Computed values

Ca2Zn3Se4Te (Imm2) by DFT (PBEsol) -> harmonic average of the effective mass of holes over crystal directions 0.978 m₀
Rh3Ni2 intermetallic (C2/m) by DFT (r2SCAN) -> lowest optical-branch frequency at the BZ center (negative for an imaginary mode) 158.1 cm-1
InB4NAs4 (R3m) by GFN1-xTB (tight binding) -> average volume per atom 13 Å^3/atom
HgZn3S3Te (R3m) by SevenNet-l3i5 (machine-learned potential) -> ΔEf -0.5 eV atom⁻¹
NaAlMo2O8 (sodium aluminum molybdenum oxide) (P-3m1) by LC-ωPBE -> average volume per atom 14 Å^3/atom; vs experiment: NaAlMo2O8 (C2/c): volume = 14.07 Å³/atom (diffraction)
PbZn3S4 (lead zinc sulfide) (P-43m) by PET-OMat-S (machine-learned potential) -> average volume per atom 24 Å^3/atom
ZrNbSe2Te2 (P2/m) by HSE06+D3(BJ) -> average volume per atom 24 Å^3/atom
BeZn4SeTe4 (Imm2), +1.5% biaxial strain in the (100) plane, other dimensions held by DFT (r2SCAN) -> total energy per atom referenced to zero strain 4.648 meV per atom, mean in-plane stress (negative in compression) 1.836 GPa
Ta2Nb3VAsP5 (Cm) by DFT (r2SCAN) -> density ρ 8.100 g/cm^3, mean nearest-neighbor separation 2.501 Å, cell length a 11.86 Å, b-axis lattice constant 3.326 Å, lattice parameter c 9.972 Å, cell angle beta (conventional cell) 106.2 °
Sn4S7Te (R3m) by hybrid DFT (HSE06) -> lowest optical-branch frequency at the BZ center (negative for an imaginary mode) 58.58 cm-1
WMnFeAl (F-43m) by DFT (r2SCAN) (remark: without LO-TO splitting) -> ω_max(Γ) 364 cm-1
Al2ScPd2 intermetallic (C2/m) by WC -> density of electronic states g(E) within roughly 0.2 eV on either side of the Fermi level 0.395 states/eV per atom
InGa3PSb3 (P3m1) by PET-OMat-S (machine-learned potential) -> ΔEf -0.1 eV atom⁻¹
delafossite PdCoO2, +0.8% biaxial strain in the (10-10) plane by optB88-vdW -> density of electronic states g(E) within roughly 0.2 eV on either side of the Fermi level 0.197 states/eV per atom, average Fermi velocity 4.465 10⁵ m/s, total energy per atom referenced to zero strain 1.841 meV per atom, mean in-plane stress (negative in compression) 3.482 GPa
Zn2HgTe3 (zinc mercury telluride) (I212121) by hybrid DFT (HSE06) -> average volume per atom 28 Å^3/atom
Sr3Se2Te (P-3m1) by DFT (LDA) -> theoretical Eg^dir 2.109 eV